[HSE] ordered ZnTe0.8S0.2 (space group Imm2): volume = 27.1 Å³/atom
[r2SCAN+rVV10] Ca8Tm4CuGa4Se20 (space group P1), without spin polarization: volume = 24.2 Å³/atom
[r²SCAN] CsGdBeTe3 (space group Cmcm): volume = 36.3 Å³/atom
[r2SCAN+U+rVV10] vanadium(IV) oxide(B) (space group C2/m): volume = 11.3 Å³/atom; vs lab value: volume = 11.42 Å³/atom (diffraction)
[HSE] Hg27S26Br (space group F-43m): volume = 26.4 Å³/atom
[r²SCAN] Zr5TaN6 (space group C2/m): volume = 11.8 Å³/atom
[r²SCAN] Sr5B4TeO14 (space group P4/mnc): volume = 12.6 Å³/atom; vs lab value: volume = 12.52 Å³/atom (293 K, diffraction)
[r²SCAN] Gd2Ru2In (space group P4/mbm): volume = 21.6 Å³/atom
[r2SCAN+U] Rb2Zn2Mo3O12 (space group P2_1/c): volume = 16.9 Å³/atom
[r2SCAN+rVV10] terbium monobromide (TbBr) (space group R-3m): volume = 30.3 Å³/atom
[r²SCAN] PtAl5 (space group I4/mcm): volume = 16.8 Å³/atom
[r²SCAN] CuVO3 (space group R3c): volume = 9.9 Å³/atom
[r2SCAN+rVV10] Na2MgBr2Cl2 (space group Cmmm): volume = 24.7 Å³/atom
[r2SCAN+rVV10] WC-type zirconium monotelluride: volume = 24.0 Å³/atom; vs lab value: volume = 23.63 Å³/atom (diffraction)
[r²SCAN] Ba3Sc(BO3)3 (space group R-3): volume = 13.7 Å³/atom; vs lab value: Ba3Sc(BO3)3 (P63cm): volume = 13.16 Å³/atom (diffraction)
[r²SCAN] Na23Ba6Ag (space group Fm-3m): volume = 42.9 Å³/atom